Computed values

1. Hf3BTe3 (P21/m, monoclinic): r2SCAN calculated density 9.38 g/cm³, E_hull (compound itself excluded from the hull) 25 meV atom⁻¹, atomisation energy per atom 5.48 eV atom⁻¹, DOS at EF 0.28 per eV per atom
2. LiEr3In4 (P4/mmm, tetragonal): r²SCAN+rVV10 (remark: 4f moments left out; the magnetic order is undecided) total magnetic moment per atom 0.05 Bohr magnetons per atom
3. AgCdVO4 (Pnma, orthorhombic), start: HSE06: GW (G0W0 from HSE06) theoretical band-gap energy 4.09 eV
4. Fe3Zn2 (P-1, triclinic): r2SCAN mean atomic volume 12.5 Å3/atom
5. Na4CuO3 (Cc, monoclinic): HSE06 (remark: the magnetic order is undecided) maximum local moment m_max 0.66 Bohr magnetons, spontaneous magnetization 0.10 T, magnetic energy difference ΔE = E_other − EFM (lowest-energy other order) 0.0 meV per magnetic atom
6. TmPdSn (Pnma, orthorhombic): r2SCAN (remark: 4f moments left out) total magnetic moment per atom 0.00 Bohr magnetons per atom
7. NaGeSbO5 (C2/c, monoclinic): HSE06 theoretical minimum direct band gap 4.23 eV, theoretical Eg (with SOC) 4.24 eV
8. ε-InSe (P-6m2, hexagonal): G0W0 with spin-orbit coupling theoretical band-gap energy 1.39 eV; vs observed: band gap = 1.31 eV (4 K, near-band-edge photoluminescence peak)
9. half-Heusler HfRhBi: r2SCAN modulus of elasticity in shear 57 GPa, Young's modulus 150 GPa
10. Pr12Ni6Ge (Im-3, cubic): r2SCAN modulus of elasticity in shear 12 GPa, Young's modulus 34 GPa
11. Ba3Ag2S4 (C2/m, monoclinic): derived from a search for surface states (r²SCAN+rVV10) (remark: may differ on a face or cut of like energy) semilocal Eg(surface)/Eg(bulk) 81 %
12. Cd5Se4S (P3m1, trigonal): HSE06 theoretical minimum direct band gap 1.57 eV, theoretical Eg (with SOC) 1.44 eV